Calculated properties

HSE predicts that Sr$_2$LaGaO$_5$ (Ima2) has a theoretical least direct gap of 5.22 eV, a theoretical band gap with spin-orbit coupling of 5.21 eV, a density of 5.80 g/cm³ and an energy above competing phases of 20 meV/atom.
HSE gives Cs$_2$KSb$_2$Br$_9$ (P$\bar{3}$m1) a theoretical least direct gap of 2.37 eV.
HSE predicts that Sr$_3$SbBO$_3$ (P6$_3$/mmc) has a theoretical least direct gap of 3.04 eV.
r2SCAN+U predicts that MnFeSiO$_5$ (Pnnm) has a theoretical least direct gap of 2.09 eV.
HSE predicts that SbS$_2$ (C2/m) has a theoretical least direct gap of 1.83 eV.
HSE predicts that patrónite (vanadium tetrasulphide) has a theoretical least direct gap of 2.63 eV. As measured, it has a band gap of 1.0 eV (approximate).
HSE gives Cu$_2$SnSeS$_2$ (Cc) a theoretical least direct gap of 0.74 eV, a theoretical band gap with spin-orbit coupling of 0.74 eV, a density of 5.03 g/cm³ and an energy above competing phases of -6 meV/atom.
HSE gives Bi4HgSe7 (C2/m) a theoretical least direct gap of 1.05 eV and a theoretical band gap with spin-orbit coupling of 0.39 eV.
r²SCAN gives Tl$_2$NpF$_6$ (Cmcm) a theoretical least direct gap of 1.59 eV.
HSE predicts that SrAl4O7 (C2/c) has a theoretical least direct gap of 5.59 eV. Experiment gives SrAl4O7 (C2/c) an optical gap of 5.11 eV (powder, doped with 15% Dy3+, combustion synthesis, UV absorption).
r2SCAN+U gives beta-Sr2CrO4 (Pna21) a theoretical least direct gap of 1.99 eV. Experimentally, Sr2CrO4 (I4/mmm) has a band gap of 0.3 eV (film, in-plane optical conductivity).
HSE gives Ca$_2$BeAsP (C2/m) a theoretical least direct gap of 1.62 eV.
HSE predicts that ordered Mg$_{0.25}$Cd$_{0.25}$Zn$_{0.5}$Te (I$\bar{4}$2m) has a theoretical least direct gap of 2.21 eV.
HSE gives BaCu$_2$Te$_2$ (Pnma) a theoretical least direct gap of 1.24 eV.
HSE gives CaHo2Te2Se2 (P2/m) (remark: 4f levels left out) a theoretical least direct gap of 1.65 eV and a theoretical band gap with spin-orbit coupling of 1.41 eV.
HSE predicts that CaMo2O7 (P21) has a theoretical least direct gap of 5.29 eV, a theoretical band gap with spin-orbit coupling of 5.28 eV, a density of 3.00 g/cm³ and an energy above competing phases of 47 meV/atom.
HSE predicts that zinc-blende cobaltous oxide has a theoretical least direct gap of 2.51 eV.
HSE predicts that PdSeS (P2$_1$2$_1$2$_1$) has a theoretical least direct gap of 1.55 eV and a theoretical band gap with spin-orbit coupling of 0.83 eV. Measurements on PdSeS (PdS2 type) find a band gap of 0.65 eV. Measurements on PdSeS (alloy, Pbca) find a band gap of 0.65 eV.
r2SCAN+U+rVV10 predicts that Sr2NiMoO6 (I4/m) has a theoretical least direct gap of 2.54 eV.
r2SCANh gives Ba2TiS4 (Pnma) (no spin) a theoretical least direct gap of 3.03 eV and a density of 3.84 g/cm³.
HSE predicts that Zn$_2$SiSe$_4$ (I$\bar{4}$2m) has a theoretical least direct gap of 3.32 eV.
r2SCAN+rVV10 predicts that Ba3(AsO4)2 (R-3m) has a theoretical least direct gap of 5.39 eV.
HSE gives K3Al2As3 (P21/m) a theoretical least direct gap of 2.09 eV.
HSE gives CdZn2Te3 (Cc) a theoretical least direct gap of 1.94 eV and a theoretical band gap with spin-orbit coupling of 1.63 eV.
HSE gives Ga$_2$TeSe$_2$ (I4$_1$md) a theoretical least direct gap of 2.68 eV and a theoretical band gap with spin-orbit coupling of 2.41 eV.
HSE gives CsYCdSe$_3$ (Cmcm) a theoretical least direct gap of 3.14 eV. In experiments on it, the optical gap is 2.54 eV (for light along the 11.1 Å axis, at an unstated temperature, by optical absorption, on a single crystal).
HSE gives Pb$_3$O$_2$Br$_2$ (C2/m) a theoretical least direct gap of 2.43 eV.
HSE gives KBaRhH$_6$ (F$\bar{4}$3m) a theoretical least direct gap of 4.32 eV.
HSE gives CuHg$_2$GaTe$_4$ (Pmn2$_1$) a theoretical least direct gap of 0.63 eV and a theoretical band gap with spin-orbit coupling of 0.38 eV.
HSE predicts that Ba4Lu6O13 (Iba2) has a theoretical least direct gap of 3.79 eV.
HSE predicts that SnGe$_2$O$_6$ (C2/c) has a theoretical least direct gap of 4.32 eV and a theoretical band gap with spin-orbit coupling of 4.22 eV.
HSE predicts that rhombohedral moly disulfide has a theoretical least direct gap of 2.14 eV and a theoretical band gap with spin-orbit coupling of 1.41 eV.